With HSE12, we obtain for C4H6N2Te3 in P2_1/c, #14 a theoretical band gap of 2.49 eV.
Calculations on MgCN2 (magnesium carbodiimide) in R-3m, #166 (biaxial ε_∥ = -1.5%, (11-20) plane) with M06-SX yield a theoretical band gap of 5.79 eV.
When unstrained Y2O3 (cubic, Ia-3) is measured, the band gap is 5.6 eV. With PBEsol0, we obtain for hexagonal yttrium sesquioxide in P-3m1, #164 (-3.6% [1-100] uniaxial strain, lateral dimensions fixed) a theoretical band gap of 6.56 eV.
With GGA-PBEsol, we obtain for Pt3PdCo4 in P-6m2, #187 a theoretical band gap of 0.00 eV.
With PBEsol+DMFT, we obtain for AlCoFe2Sc2 in C2/m, #12 (biaxial ε_∥ = +1%, (100) plane) a theoretical band gap of 0.00 eV.
Calculations on TaYS4 in P2/m, #10 with HSE06+D3(BJ) yield a theoretical band gap of 0.66 eV.
Experimentally, CdTiO3 (Pnma) has a band gap of 2.8 eV (powder, diffuse reflectance). With HSE, we obtain for orthorhombic cadmium metatitanate in Pnma, #62 a theoretical band gap of 3.75 eV.
With r²SCAN+rVV10, we obtain for RuO4 in C2/c (+2% biaxial strain in the (001) plane) a theoretical band gap of 2.59 eV.
With GGA-PBEsol, we obtain for GaTa2C MAX phase (biaxial ε_∥ = -2%, (0001) plane) a theoretical band gap of 0.00 eV.
When WSSe (R3m) is measured, the optical gap is 1.77 eV (film, 1 layer, 295 K, micro-photoluminescence peak). Calculations on WSSe in P3m1, #156 (P3m1-ordered, unlike-pair fraction 13%) with DD-RSH-CAM yield a theoretical band gap of 1.51 eV.
Experiment gives unstrained TaNO (C2/m) an optical gap of 2.15 eV (roughly, at an unstated temperature). With HSE, we obtain for γ-TaNO (shear strain of +1.5% between the [100] and [010] directions) a theoretical band gap of 3.34 eV.
With HSE, we obtain for PbGeSeO6 in P312, #149 (uniaxial [0001] strain of -1.5%) a theoretical band gap of 3.23 eV.
Calculations on Zr2GaC in P63/mmc with LDA yield a theoretical band gap of 0.00 eV.
With DD-PBE0, we obtain for TeAsCl in P3m1, #156 a theoretical band gap of 1.57 eV.
With HSE, we obtain for NpGe3 in P4/mmm, #123 a theoretical band gap of 0.00 eV.
With LDA, we obtain for VW3Se8 in P-6m2, #187 (biaxial ε_∥ = +1.6%, (10-10) plane) a theoretical band gap of 0.00 eV.